How well do first-principles methods describe NaMn6(P3O10)(P2O7)2 (P21/m)?

### Volume
| source | value | notes |
|---|---|---|
| r²SCAN+U | 11.85 Å³/atom | calculated |
| lab | 11.73 Å³/atom | 293 K, diffraction |